Calculated properties

Task: estimate the GGA-PBEsol result for TiRuCN (space group P3m1) (on the lattice of TiHfCN).
Answer: density of states within about 0.2 eV of the Fermi level 0.581 states/eV per atom, mean Fermi velocity 3.188 10⁵ m/s, Drude plasma energy (mean over directions) 4.306 eV, Drude plasma energy (in the basal plane) 4.380 eV, Drude plasma energy (along c) 4.156 eV and resistivity times mean free path, ρλ (mean over directions) 9.831 10⁻¹⁶ Ω m²

Task: estimate the GGA-PBEsol result for Zr₂TiC₃ (space group I4/mmm).
Answer: density of states within about 0.2 eV of the Fermi level 0.140 states/eV per atom, shear modulus (Hill average) 170.5 GPa, Young's modulus (Hill average) 413.1 GPa, elastic constant C11 464.0 GPa, elastic constant C12 143.0 GPa and elastic constant C13 106.5 GPa

Task: estimate the MS2 result for B2 AuLu (space group Pm3̄m).
Answer: density of states within about 0.2 eV of the Fermi level 0.468 states/eV per atom and mean Fermi velocity 7.536 10⁵ m/s

Task: estimate the GGA-PBEsol result for gamma-titanium aluminide (space group P4/mmm).
Answer: density of states within about 0.2 eV of the Fermi level 0.896 states/eV per atom, mean Fermi velocity 3.742 10⁵ m/s, Drude plasma energy (mean over directions) 4.928 eV, Drude plasma energy (in the basal plane) 5.103 eV, Drude plasma energy (along c) 4.559 eV and resistivity times mean free path, ρλ (mean over directions) 8.637 10⁻¹⁶ Ω m²

Q: What does WC give for Nb2CSn MAX phase (space group P63/mmc)?
A: The density of states within about 0.2 eV of the Fermi level is 0.438 states/eV per atom.

Task: estimate the GGA-PBEsol result for NbZr2CN2 (space group P3m1).
Answer: density of states within about 0.2 eV of the Fermi level 0.311 states/eV per atom, shear modulus (Hill average) 175.9 GPa, Young's modulus (Hill average) 435.7 GPa, elastic constant C11 500.7 GPa, elastic constant C12 143.4 GPa and elastic constant C13 186.8 GPa

Task: estimate the r²SCAN result for θ-tantalum mononitride (at p = 6 GPa).
Answer: density of states within about 0.2 eV of the Fermi level 0.026 states/eV per atom

Q: What does DFT-LDA give for PtCuAl3 (space group P3m1) (on the lattice of NiCuAl3)?
A: The density of states within about 0.2 eV of the Fermi level is 0.194 states/eV per atom.

Q: What does GGA-PBE give for Ca₃GeAs (space group Pm3̄m)?
A: The density of states within about 0.2 eV of the Fermi level is 0.937 states/eV per atom, the shear modulus (Hill average) is 18.82 GPa, the Young's modulus (Hill average) is 47.28 GPa, the elastic constant C11 is 78.07 GPa, the elastic constant C12 is 9.41 GPa and the elastic constant C44 is 12.29 GPa.

Task: estimate the r²SCAN result for MoAl3 (space group Pm-3m).
Answer: density of states within about 0.2 eV of the Fermi level 0.537 states/eV per atom, mean Fermi velocity 5.767 10⁵ m/s, spin polarisation near the Fermi level 9.41 %, largest spin moment on one atom 1.048 μB, Drude plasma energy (mean over directions) 6.053 eV and resistivity times mean free path, ρλ (mean over directions) 8.859 10⁻¹⁶ Ω m²

Task: estimate the GGA-PBEsol result for fcc palladium.
Answer: density of states within about 0.2 eV of the Fermi level 2.126 states/eV per atom, mean Fermi velocity 3.001 10⁵ m/s, Drude plasma energy (mean over directions) 7.468 eV and resistivity times mean free path, ρλ (mean over directions) 4.061 10⁻¹⁶ Ω m²
In the lab, it shows a plasma energy of 5.46 eV (Drude fit by eye to infrared optical constants).

Q: What does LAK give for L12 TiPd3 (space group Pm-3m) (on the lattice of TiZn3) (remark: doubtful)?
A: The density of states within about 0.2 eV of the Fermi level is 0.344 states/eV per atom.

Task: estimate the GGA-PBEsol result for W₂CSi (space group P6̄m2).
Answer: density of states within about 0.2 eV of the Fermi level 0.324 states/eV per atom, mean Fermi velocity 4.887 10⁵ m/s, shear modulus (Hill average) 177.2 GPa, Young's modulus (Hill average) 444.4 GPa, elastic constant C11 461.6 GPa and elastic constant C12 191.6 GPa

Task: estimate the DFT-LDA result for TiTa₂NbC₄ (space group I4̄m2).
Answer: density of states within about 0.2 eV of the Fermi level 0.325 states/eV per atom

Task: estimate the GGA-PBE result for CaZn₅ (space group P6/mmm).
Answer: density of states within about 0.2 eV of the Fermi level 0.328 states/eV per atom

Q: What does LDA (VWN) give for lanthanum monotelluride (space group P6₃/mmc)?
A: The density of states within about 0.2 eV of the Fermi level is 0.765 states/eV per atom.

Task: estimate the GGA-PBEsol result for NaCl-type yttrium monosulfide (-1% uniaxial deformation along [110]).
Answer: density of states within about 0.2 eV of the Fermi level 0.439 states/eV per atom, mean Fermi velocity 8.960 10⁵ m/s, Drude plasma energy (mean over directions) 6.974 eV, resistivity times mean free path, ρλ (mean over directions) 9.733 10⁻¹⁶ Ω m², energy relative to the unstrained cell 0.363 meV/atom and uniaxial stress, positive in tension -0.694 GPa

Task: estimate the GGA-PBEsol result for fluorite-type PtGa2 (space group Fm-3m) (-3% biaxial strain in the (110) plane).
Answer: density of states within about 0.2 eV of the Fermi level 0.370 states/eV per atom, mean Fermi velocity 10.61 10⁵ m/s, Drude plasma energy (mean over directions) 8.311 eV, resistivity times mean free path, ρλ (mean over directions) 8.039 10⁻¹⁶ Ω m² and mean in-plane stress, positive in tension -5.119 GPa

Task: estimate the r2SCAN+rVV10 result for α-tin (at p = 0.5 GPa).
Answer: density of states within about 0.2 eV of the Fermi level 0.025 states/eV per atom

Q: What does revPBE give for hcp elemental silver (space group P6₃/mmc) (+1% uniaxial deformation along [11̄00])?
A: The density of states within about 0.2 eV of the Fermi level is 0.290 states/eV per atom, the mean Fermi velocity is 13.38 10⁵ m/s, the Drude plasma energy (mean over directions) is 8.902 eV, the resistivity times mean free path, ρλ (mean over directions) is 8.805 10⁻¹⁶ Ω m² and the uniaxial stress, positive in tension is 0.921 GPa.
In the lab, unstrained Ag (Fm-3m) shows a plasma energy of 8.81 eV.

Task: estimate the WC result for NbRuAl₂ (space group I4̄m2).
Answer: density of states within about 0.2 eV of the Fermi level 0.547 states/eV per atom and mean Fermi velocity 3.644 10⁵ m/s

Task: estimate the revPBE result for alpha-calcium.
Answer: density of states within about 0.2 eV of the Fermi level 1.172 states/eV per atom and mean Fermi velocity 4.276 10⁵ m/s

Q: What does WC give for Ta₂NbCN₂ (space group P6̄m2)?
A: The density of states within about 0.2 eV of the Fermi level is 0.402 states/eV per atom.

Task: estimate the GGA-PBE result for CrB-type NbB (space group Cmcm).
Answer: density of states within about 0.2 eV of the Fermi level 0.233 states/eV per atom, mean Fermi velocity 5.972 10⁵ m/s, Drude plasma energy (mean over directions) 4.893 eV and resistivity times mean free path, ρλ (mean over directions) 13.95 10⁻¹⁶ Ω m²

Q: What does rev-vdW-DF2 give for antiperovskite Sc₃InN (space group Pm3̄m)?
A: The density of states within about 0.2 eV of the Fermi level is 0.479 states/eV per atom.

Task: estimate the GGA-PBEsol result for CrC2 (space group P6222).
Answer: density of states within about 0.2 eV of the Fermi level 0.506 states/eV per atom

Task: estimate the GGA-PBEsol result for Cu₂Al₃ (space group P3̄m1) (+1% isotropic strain within the (0001) plane).
Answer: density of states within about 0.2 eV of the Fermi level 0.262 states/eV per atom, Drude plasma energy (mean over directions) 6.125 eV, Drude plasma energy (in the basal plane) 6.342 eV, Drude plasma energy (along c) 5.667 eV, resistivity times mean free path, ρλ (mean over directions) 12.63 10⁻¹⁶ Ω m² and resistivity times mean free path, ρλ (in the basal plane) 12.05 10⁻¹⁶ Ω m²

Q: What does GGA-PBEsol give for AlNiBN (space group P4/nmm)?
A: The density of states within about 0.2 eV of the Fermi level is 0.174 states/eV per atom.

Q: What does AM05 give for BaCd₂Sb₂ (space group P3̄m1) (remark: doubtful)?
A: The density of states within about 0.2 eV of the Fermi level is 0.034 states/eV per atom.

Q: What does r²SCAN give for Cu₂AgSn (space group P6̄m2)?
A: The density of states within about 0.2 eV of the Fermi level is 0.418 states/eV per atom, the mean Fermi velocity is 9.162 10⁵ m/s, the Drude plasma energy (mean over directions) is 8.199 eV, the Drude plasma energy (in the basal plane) is 8.236 eV, the Drude plasma energy (along c) is 8.125 eV and the resistivity times mean free path, ρλ (mean over directions) is 7.975 10⁻¹⁶ Ω m².

Task: estimate the r²SCAN result for ZrWC₂ (space group P6̄m2).
Answer: density of states within about 0.2 eV of the Fermi level 0.148 states/eV per atom, Drude plasma energy (mean over directions) 3.407 eV, Drude plasma energy (in the basal plane) 2.860 eV, Drude plasma energy (along c) 4.297 eV, resistivity times mean free path, ρλ (mean over directions) 26.67 10⁻¹⁶ Ω m² and resistivity times mean free path, ρλ (in the basal plane) 37.92 10⁻¹⁶ Ω m²

Q: What does r2SCAN+rVV10 give for NbRuGe2 (space group I-4m2)?
A: The density of states within about 0.2 eV of the Fermi level is 0.728 states/eV per atom and the mean Fermi velocity is 4.214 10⁵ m/s.